First-principles data

Experiment gives RuAl (Pm-3m) a volume of 13.39 Å³/atom (diffraction). When B2 ruthenium monoaluminide is calculated with RPBE, the average volume per atom is 14 A^3/atom. We ran r²SCAN on Si3C (#115) (+1.2% biaxial strain in the (001) plane) (remark: without LO-TO splitting) and found that its ω_max(Γ) is 618 cm⁻¹.